Simulation summary

Within HSE, Cs2Ca2BrCl5 (space group I422) is found to have a calculated smallest valence-to-conduction band separation at the same k-point of 6.47 eV.

tungsten sulfoselenide (space group R3m) was studied in r2SCANh, where its calculated smallest valence-to-conduction band separation at the same k-point equals 2.24 eV and its crystal density equals 8.06 g/cc. Experimentally, WSeS (alloy, P63/mmc) has an optical gap of 1.77 eV (1 layer, micro-photoluminescence peak).

thallium(I) orthovanadate (space group P2<sub>1</sub>3) was studied in HSE, where its calculated smallest valence-to-conduction band separation at the same k-point equals 3.81 eV.

LaAcH<sub>2</sub>Cl<sub>4</sub> (space group Pm) was studied in HSE, where its calculated smallest valence-to-conduction band separation at the same k-point equals 5.82 eV and its crystal density equals 3.94 g/cc.

Within HSE, Li3Lu3W2O12 (space group Ia-3d) is found to have a calculated smallest valence-to-conduction band separation at the same k-point of 4.83 eV, a crystal density of 8.34 g/cc and an E<sub>compound</sub> − E<sub>competing</sub> phases of 42 meV/atom.

Within HSE, CsFeO<sub>2</sub> (space group Pca2<sub>1</sub>) is found to have a calculated smallest valence-to-conduction band separation at the same k-point of 4.87 eV and a crystal density of 4.91 g/cc.

Within r²SCAN, CsRbTe (space group F-43m) is found to have a calculated smallest valence-to-conduction band separation at the same k-point of 2.52 eV.

Within r²SCAN, Lu(NO2)2Cl (space group Pmc21) (no spin) is found to have a calculated smallest valence-to-conduction band separation at the same k-point of 3.10 eV.

Within HSE, barium hexafluorogermanate (space group R-3m) is found to have a calculated smallest valence-to-conduction band separation at the same k-point of 8.51 eV.

Within HSE, CaBe(CO3)2 (space group I-42d) is found to have a calculated smallest valence-to-conduction band separation at the same k-point of 7.17 eV.

NaBeAs (space group P6<sub>3</sub>/mmc) was studied in HSEsol, where its calculated smallest valence-to-conduction band separation at the same k-point equals 2.12 eV, its crystal density equals 3.22 g/cc and its E<sub>compound</sub> − E<sub>competing</sub> phases equals -109 meV/atom. In experiments on it, the density is 3.16 g/cm³ (Ni2In type, directly measured density).

Ac2O2Te (space group I4/mmm) was studied in HSE, where its calculated smallest valence-to-conduction band separation at the same k-point equals 3.07 eV.